First-principles data

crystal; symmetry; functional; remark; result; experimental value
KAuBrCl2; C2/m; HSE06; -; "theoretical min. direct gap 1.64 eV; theoretical band-gap energy (incl. SOC) 1.50 eV; theoretical direct gap Eg,dir with spin-orbit coupling included 1.55 eV"; -
Li2ErYSe4; P2/m; HSE06; 4f levels left out; theoretical min. direct gap 2.42 eV; -
KSmIn2Br6; R3; HSE06; 4f levels left out; theoretical min. direct gap 4.14 eV; -
LiPbP3O9; P-1; r2SCAN; -; "theoretical min. direct gap 5.48 eV; theoretical band-gap energy (incl. SOC) 4.76 eV"; -
AgPd(BF4)F2; P1; HSE06; -; "theoretical min. direct gap 3.10 eV; theoretical band-gap energy (incl. SOC) 2.96 eV; theoretical direct gap Eg,dir with spin-orbit coupling included 2.99 eV"; -
AuScO2; R-3m; HSE06; -; "theoretical min. direct gap 2.95 eV; theoretical band-gap energy (incl. SOC) 2.70 eV; theoretical direct gap Eg,dir with spin-orbit coupling included 2.70 eV"; -
KLiFeCl5; C2/c; HSE06; -; theoretical min. direct gap 2.92 eV; -
Sr2ZnO2Cl2; I4/mmm; HSE06; -; "theoretical min. direct gap 5.08 eV; theoretical band-gap energy (incl. SOC) 3.36 eV"; band gap = 3.66 eV (powder, 295 K, diffuse reflectance)
Ac2O2(CN2); P-3m1; HSE06; -; "theoretical min. direct gap 4.69 eV; theoretical band-gap energy (incl. SOC) 4.50 eV; theoretical direct gap Eg,dir with spin-orbit coupling included 4.58 eV"; -
C5H5ClCuN3O2; P21/c; HSE06; -; "theoretical min. direct gap 1.95 eV; theoretical band-gap energy (incl. SOC) 1.85 eV"; -
Rb2PmYSe4; P2/m; HSE06; 4f levels left out; theoretical min. direct gap 2.69 eV; -
Ba2Nb6O15(TeO3)2; C2/m; GW (G0W0@r2SCAN); -; "theoretical min. direct gap 3.90 eV; Z(VBM) 0.74; Z_CBM 0.78; theoretical band-gap energy (incl. SOC) 3.88 eV; theoretical direct gap Eg,dir with spin-orbit coupling included 3.91 eV"; -
Na4MgBr6; Cc; r2SCAN+rVV10; -; theoretical min. direct gap 4.69 eV; -
LiSrNpO5; C2/c; HSE06; -; "theoretical min. direct gap 3.06 eV; theoretical band-gap energy (incl. SOC) 2.69 eV; theoretical direct gap Eg,dir with spin-orbit coupling included 2.69 eV"; -
Zn2(O2)F4; Cm; HSE06; -; theoretical min. direct gap 4.82 eV; -
VN2F4; P2/m; HSE06; -; theoretical min. direct gap 4.15 eV; -
Sc3AlTe6; Cmc21; HSE06; -; "theoretical min. direct gap 1.37 eV; theoretical band-gap energy (incl. SOC) 1.27 eV; theoretical direct gap Eg,dir with spin-orbit coupling included 1.27 eV"; -
K2V3Br8; C2/m; HSE06; -; theoretical min. direct gap 4.03 eV; -
Na2GdF6; P321; HSE06; -; theoretical min. direct gap 0.50 eV; -
ZnInGaS4; I-4; HSE06; -; "theoretical min. direct gap 3.05 eV; theoretical band-gap energy (incl. SOC) 3.03 eV"; -
Cs2TiI5Br; I4mm; HSE06; -; "theoretical min. direct gap 1.79 eV; theoretical band-gap energy (incl. SOC) 1.50 eV; theoretical direct gap Eg,dir with spin-orbit coupling included 1.55 eV"; -
CsPbCoCl5; C2/c; HSE06; -; "theoretical min. direct gap 3.99 eV; theoretical band-gap energy (incl. SOC) 3.82 eV"; -
BaN2 (barium pernitride); I4/mmm; HSE06; -; theoretical min. direct gap 1.57 eV; -
ZnTiWO6; P-31c; HSE06; -; "theoretical min. direct gap 4.30 eV; theoretical band-gap energy (incl. SOC) 4.08 eV; theoretical direct gap Eg,dir with spin-orbit coupling included 4.28 eV"; -
InSnF7; P21/c; HSE06; -; "theoretical min. direct gap 5.70 eV; theoretical band-gap energy (incl. SOC) 5.70 eV; theoretical direct gap Eg,dir with spin-orbit coupling included 5.70 eV"; -
Na2Sr2TeO6; C2/m; r2SCAN; -; "theoretical min. direct gap 2.90 eV; theoretical band-gap energy (incl. SOC) 2.90 eV"; -
Lu2GeI2; R-3m; r2SCAN+rVV10; -; "theoretical min. direct gap 0.87 eV; theoretical band-gap energy (incl. SOC) 0.23 eV"; -
Sr2CuRuO6; Cm; HSE06; -; theoretical min. direct gap 1.42 eV; -
Pb2SbI; R-3m; HSE06; -; "theoretical min. direct gap 0.24 eV; theoretical band-gap energy (incl. SOC) 0.00 eV"; -
β-thallium indium disulfide; -; HSE06; -; "theoretical min. direct gap 2.15 eV; theoretical band-gap energy (incl. SOC) 2.05 eV; theoretical direct gap Eg,dir with spin-orbit coupling included 2.05 eV"; smallest direct gap = 2.28 eV (monoclinic layered, 300 K, optical measurements), band gap = 2.2 eV (indirect)
Na3NbBr7; Cm; HSE06; -; theoretical min. direct gap 1.64 eV; -
SrInAlS4; Cmcm; HSE06; -; "theoretical min. direct gap 2.59 eV; theoretical band-gap energy (incl. SOC) 2.59 eV"; -